Calculated properties

compound & space group & system & method & result & lab value \\
\hline
NdMn6Ge6 & P6/mmm, No. 191 & - & r²SCAN & bulk modulus 119 GPa & - \\
Cd4TeSe3 & Pmm2, No. 25 & - & r2SCAN's bands fitted to HSE06's (with spin-orbit coupling) & band gap of the bands used, in HSE06 with spin-orbit coupling 1.16 eV & - \\
rhombohedral yttrium oxyfluoride & - & - & HSE06 & complexity factor of the holes in HSE06 5.4; hole mass in HSE06, in the lightest direction 1.84 mₑ; least vertical distance from the holes' band to the next, near its edge, in HSE06 0.40 eV; assured complexity factor of the holes in HSE06 5.4; assured density-of-states mass of the holes in HSE06 8.44 mₑ & - \\
orthorhombic barium cerate & Pnma, No. 62 & - & HSE06 & formation energy -3.20 eV per atom & formation enthalpy = -1688.6 kJ/mol, or -3.5002 eV/atom (perovskite, powder, 298 K, solution calorimetry) \\
Sc5GaTe4 & I4/m, No. 87 & (110) facet & r2SCAN+rVV10 & surface energy 0.72 J/m² & - \\
Fe3Co7 & P4/mmm & - & r2SCAN+rVV10 & width of the hyperbolic range of photon energy 0.00 eV; chroma C* 4; lightness L* 75; redness a* 2; yellowness b* -3; least plasma energy over polarisations 6.75 eV & - \\
GaAl2P3 & P3m1, No. 156 & - & r2SCAN+rVV10 & volume 20.3 Å³ per atom & - \\
Cu2BeSnSe4 & I-4, No. 82 & - & r2SCAN+rVV10 & net magnetic moment 0.00 μB per atom & - \\
(CS2)(S12) & R-3m, No. 166 & - & HSE06+D3 & calculated band gap 3.41 eV & - \\
Hf2MoIr & Fm-3m, No. 225 & - & r²SCAN & density 15.34 g/cm³; energy above competing phases 12 meV/atom; cohesive energy 7.01 eV/atom; states at Fermi level 0.85 per eV per atom & - \\
VW2B4 & Immm, No. 71 & (017) facet & r²SCAN & work function 4.52 eV & - \\
Na2SrO2 & P-3m1, No. 164 & - & G0W0 from r2SCAN, before the exciton & calculated band gap by G0W0, before the exciton 5.19 eV & - \\
CoSeCl & C2/m, No. 12 & - & r2SCAN+rVV10 & density 5.09 g/cm³; energy above competing phases 72 meV/atom; cohesive energy 3.65 eV/atom & - \\
Na2ZnGeO4 & Pc, No. 7 & - & r2SCANh & calculated band gap 4.27 eV & - \\
Zr2InN & P63/mmc & (10-11) surface & r²SCAN & surface energy 1.58 J/m² & - \\
ScZnAl2 & P4/mmm, No. 123 & (221) facet & r²SCAN & work function 3.93 eV & - \\
fergusonite gadolinium niobate & - & - & r²SCAN & density 6.85 g/cm³; energy above competing phases -113 meV/atom; cohesive energy 7.05 eV/atom & - \\
Hf4Zn2O & C2/m, No. 12 & - & derived from Eliashberg theory (on r2SCAN's linear response, with PBEsol's spin-orbit correction) & depairing current density without defects 28.5 MA/cm² & - \\
SrFe2(SeO3)4 & P2/m, No. 10 & - & r2SCAN+U & volume 14.5 Å³ per atom & - \\
Ac2Be2O5 & C2/c, No. 15 & (001) facet & r²SCAN & surface energy 1.21 J/m² & - \\
ilmenite-type CuVO3 & R-3, No. 148 & temperature: 900, bands: hse06, doping: 19 & r2SCAN's bands fitted to HSE06's (with spin-orbit coupling) & band gap of the bands used, in HSE06 with spin-orbit coupling, negative for an overlap 1.43 eV & - \\
Be4Te3Se & I-42m, No. 121 & temperature: 300 & r²SCAN & lattice thermal conductivity along c at 300 K by the Boltzmann equation in r2SCAN 39.13 W/(m K) & - \\
magnesium aluminate & R3m, No. 160 & - & r²SCAN & volume 9.4 Å³ per atom & MgAl2O4 (Fd-3m): volume = 9.45 Å³/atom (diffraction) \\
Ni5Ge & Cmmm, No. 65 & - & r²SCAN & largest atomic moment 0.53 μB; magnetisation 0.38 T; size of the spin polarisation at Fermi level 55 %; lead of parallel spins over the best other order 15 meV per magnetic atom & - \\
Y4Pd3Al16 & P4/mmm, No. 123 & (110) facet & PBEsol & surface energy 1.43 J/m² & - \\
strontium aluminate & P21/m, No. 11 & - & r²SCAN & formation energy -3.29 eV per atom & SrAl2O4 (P21): formation enthalpy = -2338.9 kJ/mol (298 K) \\
ZrNiB4 & Cmmm, No. 65 & - & r²SCAN & bulk modulus 248 GPa & - \\
BaTiSe3 & P63/mmc & - & r2SCAN+rVV10 & density 5.46 g/cm³; energy above competing phases 5 meV/atom; cohesive energy 4.82 eV/atom; states at Fermi level 0.22 per eV per atom & - \\
CdGaAsS & Pmn21, No. 31 & - & r2SCAN+rVV10 & bulk modulus 68 GPa & - \\
magnesium tetraboride & Pnma, No. 62 & (001) facet & r2SCAN+rVV10 & surface energy 2.66 J/m² & - \\
Zr6Ti12O & R-3m, No. 166 & - & isotropic Eliashberg theory in r2SCAN & superconducting temperature by isotropic Eliashberg theory in r2SCAN, with any correction for spin-orbit coupling 3.1 K & - \\
MnNi7As2 & I4/mmm, No. 139 & - & phonons alone in PBEsol, with the spins held in order, at 300 K & phonon-limited mean free path of electrons at 300 K 7.6 nm; phonon-limited resistivity at 300 K 35.36 μΩ cm & - \\